Calculated properties

InAu2Sb (Pmmm) was studied in r2SCAN, where its calculated bandgap equals 0.00 eV. Cd4HgS4Te (Imm2) (biaxially strained by -2% in the (001) plane) was studied in DD-r2SCANH+SOC, where its calculated bandgap equals 1.09 eV. BaMgTe2 (Cmcm) was studied in HSE03, where its calculated bandgap equals 1.94 eV. Within DD-r2SCANH, GaAl2N3 (Imm2) (uniaxial strain ∥ [001]: +1.5%) is found to have a calculated bandgap of 5.21 eV. Experiment gives GaAl2N3 (alloy, P63mc) a band gap of 4.87 eV (film, optical transmittance and reflectance). Within ωB97X, Rb2K2Na4Se3S (I4mm) is found to have a calculated bandgap of 7.29 eV. HfSeTe (P3m1) (biaxially strained by +2% in the (0001) plane) was studied in r2SCAN+rVV10, where its calculated bandgap equals 0.35 eV. Within TPSS, Mg3GeC2N6 (C2/m) is found to have a calculated bandgap of 2.37 eV. BaCdO2 (R-3m) was studied in LDA, where its calculated bandgap equals 1.60 eV. V3Mo3Ge2Si (P-62m) (constrained to the Ti3Mo3Ge2Si lattice) was studied in HSE06, where its calculated bandgap equals 0.00 eV. Within HSE06, CuInTe2 (I-42d) is found to have a calculated bandgap of 0.98 eV. Experiment gives it a band gap of 0.95 eV. Within PBEsol, Mg4Pt3AuGa2 (C2) (+3% biaxial strain in the (001) plane) is found to have a calculated bandgap of 0.00 eV. SnB2O3H2 (P31m) was studied in RS-DDH+SOC, where its calculated bandgap equals 4.16 eV. Within vdW-DF2, Mg4CdSSe4 (Imm2) is found to have a calculated bandgap of 1.89 eV. MgMoO4 (P21/c) was studied in r2SCAN+rVV10, where its calculated bandgap equals 4.87 eV. In the lab, MgMoO4 (C2/m) shows a band gap of 4.97 eV (single crystal, optical absorption edge). ZnBiI (Cmcm) (uniaxial strain ∥ [001]: +0.8%) was studied in PBEsol0 (remark: doubtful), where its calculated bandgap equals 1.02 eV. Within HISS, AgTaO3 (silver tantalate) (C2/m) (biaxially strained by -0.8% in the (010) plane) is found to have a calculated bandgap of 4.02 eV. Gd3ScO (Pm-3m) was studied in r2SCAN (remark: not the ground state), where its calculated bandgap equals 0.00 eV. ScPdAg (Fmm2) was studied in BEEF-vdW, where its calculated bandgap equals 0.00 eV. Within r2SCAN+SOC, Sn7Si5C2 (R3m) is found to have a calculated bandgap of 0.00 eV. Within HSE06, Ga2SSe2 (I41md) is found to have a calculated bandgap of 2.82 eV. InGa4P3As2 (I-4m2) was studied in HSE06, where its calculated bandgap equals 1.64 eV. Sn2GeS3 (Cm) was studied in r2SCAN (remark: doubtful: it relaxed to a cell whose proportions differ from the given one's by over 8%), where its calculated bandgap equals 0.32 eV. Cd3ZnS3Te (P3m1) was studied in r2SCAN, where its calculated bandgap equals 0.19 eV. PbGeTe4 (I422) (-0.5% biaxial strain in the (001) plane) was studied in OFR2, where its calculated bandgap equals 0.00 eV. Within HSE06, NiAuIn4 (P4/mmm) is found to have a calculated bandgap of 0.00 eV. Within PBE0, B4 magnesium selenide is found to have a calculated bandgap of 4.33 eV. Experimentally, MgSe (zincblende, F-43m) has a band gap of 4.0 eV. Within RS-DDH, CdGa2Se4 (cadmium gallium selenide) (P-42m) (constrained to the CdGa2S4 lattice) is found to have a calculated bandgap of 2.36 eV. When unstrained CdGa2Se4 (I-4) is measured, the band gap is 2.43 eV. Within r2SCAN, ZnAl2Se4 (I-4) is found to have a calculated bandgap of 2.88 eV. In experiments on it, the band gap is 3.68 eV (single crystal, 10 K, direct, from A exciton series limit, E||c, excitonic reflection spectra). Within HISS, Ba3SrTa2O9 (P-3m1) (biaxially strained by +2.4% in the (10-10) plane, cell otherwise fixed) is found to have a calculated bandgap of 5.77 eV. BiSO3F (P21/m) was studied in HSE06, where its calculated bandgap equals 4.56 eV. Mn9Co2Pt (P-3m1) was studied in HISS, where its calculated bandgap equals 0.00 eV. Within HSE06, CaGe3S4 (Pm) (biaxially strained by -2.4% in the (010) plane) is found to have a calculated bandgap of 0.94 eV.